DFT results

At the AM05 level, MgCd2S2Te [P3m1] (at 3 GPa) shows a mean atomic volume of 25.9 Å^3/atom.

According to LDA+U, Mg3Lu [Fm-3m] has a mean atomic volume of 22.3 Å^3/atom.

At the PET-OMat-S (machine-learned potential) level, cubic Nb-Cd compound NbCd₃ [Pm3̄m] shows a mean atomic volume of 20.1 Å^3/atom. Measurements on NbCd3 (Pm-3m) find a volume of 18.72 Å³/atom (diffraction).

According to SevenNet-0 (machine-learned potential), orthorhombic Mg-Mn-Au-Sn compound MgMn₂Au₂Sn [Imm2] (remark: not the ground state) has a mean atomic volume of 19.1 Å^3/atom.

According to PET-OMat-S (machine-learned potential), monoclinic barium copper silver oxide Ba₂Cu₃AgO₄ [C2/m] (at a pressure of 4.5 GPa) has a mean atomic volume of 16.5 Å^3/atom.

According to PET-OMAD-S (machine-learned potential), MgZnSi [P-62m] has a mean atomic volume of 16.5 Å^3/atom.

According to DFT (PBEsol), orthorhombic Ti-Ir-Cu compound TiIrCu [Cmcm] has a mean atomic volume of 14.2 Å^3/atom.

At the SevenNet-0 (machine-learned potential) level, tetragonal zirconium nitride Zr₂N [P4₂/mnm] shows a mean atomic volume of 16.4 Å^3/atom.

According to MACE-MPA-0 (machine-learned potential), tetragonal Ti-W compound TiW₃ [P4/mmm] has a mean atomic volume of 16.0 Å^3/atom.

At the r²SCAN+D3(BJ)-ATM level, tetragonal Ta-Mo compound TaMo₈ [I4/mmm] shows a mean atomic volume of 15.7 Å^3/atom.

According to OFR2, tetragonal zirconium aluminum silicide ZrAl₂Si [I4̄m2] has a mean atomic volume of 16.3 Å^3/atom.

At the MACE-MPA-0 (machine-learned potential) level, cubic Li-Sc-Pt-Sn compound LiScPtSn [F4̄3m] (biaxially strained by +2% in the (001) plane) shows a mean atomic volume of 17.5 Å^3/atom.

According to r2SCAN meta-GGA, monoclinic Nb₃TaP₄O₄ [Cm] has a mean atomic volume of 19.1 Å^3/atom.

According to TM, cubic magnesium silicide Mg₂Si [Fm3̄m] (biaxially strained by +1% in the (111) plane) has a mean atomic volume of 21.0 Å^3/atom. As measured, unstrained Mg2Si (Fm-3m) has a volume of 21.34 Å³/atom (diffraction).

According to DFT (PBEsol), Pd2CdZn6 [P-62m] has a mean atomic volume of 14.8 Å^3/atom.

According to MACE-MPA-0 (machine-learned potential), trigonal barium platinum bismuth oxide BaPtBiO₆ [P312] (-1% [112̄0] uniaxial strain) has a mean atomic volume of 17.2 Å^3/atom.